Calculated properties

r2SCAN+rVV10 gives Cs3Sc3Zr2S10 in Cm a ΔH_f of -2.02 eV atom⁻¹.
r²SCAN predicts that AlB2 in P6/mmm has a ΔH_f of -0.05 eV atom⁻¹. Measurements on it find a formation enthalpy of -66.94 kJ/mol (298 K).
r²SCAN predicts that Cs2HfBrCl5 in Cm has a ΔH_f of -2.26 eV atom⁻¹.
r²SCAN predicts that CaAgAs in P-62m has a ΔH_f of -0.90 eV atom⁻¹.
r²SCAN gives NaAuTe in Cmme a ΔH_f of -0.60 eV atom⁻¹.
GGA-PBE predicts that ReAlSi in P4/mmm has a ΔH_f of -0.40 eV atom⁻¹.
r²SCAN gives LiYO2 in R-3m a ΔH_f of -3.07 eV atom⁻¹.
r2SCAN+rVV10 predicts that Na2CuP in Cmcm has a ΔH_f of -0.45 eV atom⁻¹.
r2SCAN+rVV10 predicts that TiVO2(OH)4 in C2 has a ΔH_f of -2.01 eV atom⁻¹.
r2SCAN+rVV10 predicts that Rb2TiO3 in Cmce has a ΔH_f of -2.65 eV atom⁻¹.
r²SCAN gives Gd2FeH6 in Fm-3m a ΔH_f of -0.54 eV atom⁻¹.
r²SCAN gives beta-GaN a ΔH_f of -0.63 eV atom⁻¹. In the lab, GaN (P63mc) shows a formation enthalpy of -130 kJ/mol, or -0.67 eV per atom (a quantity whose measured values have been debated).
r²SCAN gives YInTeO6 in P321 a ΔH_f of -2.20 eV atom⁻¹.
r2SCAN+rVV10 gives Hf2NCl2 in R-3m a ΔH_f of -1.90 eV atom⁻¹.
GGA-PBEsol gives SrCu2Au3 in P6/mmm a ΔH_f of -0.35 eV atom⁻¹.
r²SCAN predicts that chalcopyrite CuAlSe2 has a ΔH_f of -0.75 eV atom⁻¹.